Calculated properties

| Compound | Space group | System | Functional | Remark | Result | observed |
|---|---|---|---|---|---|---|
| Y2Nb2C3 | C2/m | (110) surface plane, 9.7-Å-thick slab | DFT (PBEsol) | - | work function 2.52 eV | - |
| Sn6SiO8 | F-43m | - | WC | doubtful: it includes the strain energy of another functional's geometry | formation energy per atom -1.60 eV/atom | - |
| MgLi2SiSe2S2 | C2 | - | HSE06 hybrid DFT | - | cell volume per atom 21.6 Å3/atom | - |
| RuCo6 | R-3 | (10-11) surface, 12.4 Å film | HSE06 hybrid DFT | - | magnetization M 1.90 μB per atom | - |
| monoclinic cobalt metagermanate | - | - | HSE06 hybrid DFT | - | largest local spin magnetic moment μ_spin 2.707 Bohr magnetons | ordered moment = 2.86 μB (single crystal, for Co, 3 K, single-crystal neutron diffraction) |
| WMoS3Se | P-3m1 | P_{S} (site 2 of 3), site fraction 1/18 | r2SCAN+D3(BJ) | - | a-axis lattice constant 3.206 Å; lattice parameter c 24.86 Å; average of the 3 shortest interatomic distances from the doping site 2.393 Å; ΔV/V (per-atom volumes) -0.542 % | - |
| SrCaAg4Ge2S8 | P222 | - | r2SCAN meta-GGA | - | m_e* 0.26 mₑ | - |
| NbW8 | - | (100)-oriented film, thickness ≈ 10 Å | DFT (PBEsol) | - | N(E) within ~0.2 eV of E_F 0.715 states/eV per atom | - |
| Rb5Au3O2 | Pbam | (100) surface, 14.6 Å film | DFT (PBEsol) | - | γ_surf 0.26 J/m2 | - |
| TiRh2Ni | P4/mmm | - | HSE06 hybrid DFT | - | N(E) within ~0.4 eV of E_F 0.607 states/eV per atom | - |
| Y3AlSe2 | - | (001) film, about 13 Å thick (on the ordered crystal's own axes), with La for the outermost Y | HSE12s | doubtful | work function 2.37 eV | - |
| gallium(II) sulfide | C2/m | neutral V_{S} (site 3 of 3), calculated in a cell of 36 atoms | r2SCAN+D3(BJ) | - | mean outward NN displacement Δr around the defect -0.216 Å; largest host-atom relaxation distance 0.315 Å | - |
| SrPt2CuSi2 | P-3m1 | (10-10) surface plane, 10.8-Å-thick slab | DFT (PBEsol) | - | γ_surf 1.71 J/m2 | - |
| TiPd3 | I4/mmm | - | DFT-LDA | doubtful: it includes the strain energy of another functional's geometry | formation energy per atom -0.64 eV/atom | TiPd3 (P63/mmc): formation enthalpy = -260 kJ/mol |
| CuBiSeTe | - | neutral Se_{Te} in a sheet, calculated in a cell of 32 atoms | r2SCAN meta-GGA | - | CBM depth below vacuum 4.71 eV | - |
| La2VIr4Si3 | P-4m2 | Ge substituting for Si (5-fold site), 1 in 9 | HSE06 hybrid DFT | doubtful | total magnetic moment per cell 4.715 Bohr magnetons | - |
| La2CoAlO6 | R-3 | (11-20) surface plane, 10.7-Å-thick slab | EV93 | - | CBM depth below vacuum 3.88 eV | - |
| Zr5TiZn6 | Cmmm | - | DFT-LDA | doubtful: it includes the strain energy of another functional's geometry | formation energy per atom -0.27 eV/atom | - |
| Zn12Si5GeO24 | P1 | - | DFT (PBEsol) | - | cell volume per atom 12.6 Å3/atom | - |
| Ir2CoAl4 | R-3m | (0001) surface, 6.6 Å film | HISS+SOC | - | theoretical band gap E_g 0.00 eV | - |
| Mg3NiO4 | Pm-3m | Fe_{Ni}, site fraction 1/8 | r2SCAN meta-GGA | doubtful: the run may have ended in a false, metastable or unconverged electronic or spin state | average of the 6 shortest interatomic distances from the doping site 2.107 Å | - |
| Sn3S4Se2 | R3 | nanosheet, 3-layer-thick film | MACE-MPA-0+D3(BJ) (machine-learned potential) | - | energy of cleavage 0.37 J/m2 | - |
| Cu3Au-type VIr3 | - | Ag_{V}, site fraction 1/8 | r2SCAN meta-GGA | - | N(E) within ~0.4 eV of E_F 0.645 states/eV per atom | - |
| Ga3AlSeTe5 | Cm | - | DFT-LDA | doubtful: the gap is so narrow that the bands may be inverted | m_e* 0.15 mₑ | - |